Simulation summary

[r2SCAN] Sr2Ga3Si4 (space group C2/m): volume = 22.6 Å³ per atom
[r2SCAN] Co4Si3 (space group R-3, no. 148): volume = 10.5 Å³ per atom
[r2SCAN] Mn3Pd (space group P63/mmc, no. 194): volume = 14.6 Å³ per atom
[r2SCAN] TiIr2O6 (space group P-421m, no. 113): volume = 10.6 Å³ per atom
[HSE06] Ag3CuF6 (space group P21/c, no. 14): volume = 14.2 Å³ per atom
[r2SCAN+U] FeTiO3F (space group Pc, no. 7): volume = 10.6 Å³ per atom
[r2SCAN+rVV10] orthorhombic Ca2Si (space group Pnma): volume = 27.2 Å³ per atom
[r2SCAN] Th2COTe (space group I-4m2, no. 119): volume = 22.5 Å³ per atom
[r2SCAN+U+rVV10] Y2BiNiO6 (space group P1, no. 1): volume = 13.5 Å³ per atom
[r2SCAN+U] FeO (space group I4/mmm): volume = 10.4 Å³ per atom [measured: FeO (R-3m): volume = 10.04 Å³/atom (12 K, diffraction)]
[r2SCAN+rVV10] LaTiSbS6 (space group Cmc21, no. 36): volume = 22.9 Å³ per atom
[r2SCAN] MnGaSi (space group Imma, no. 74): volume = 15.1 Å³ per atom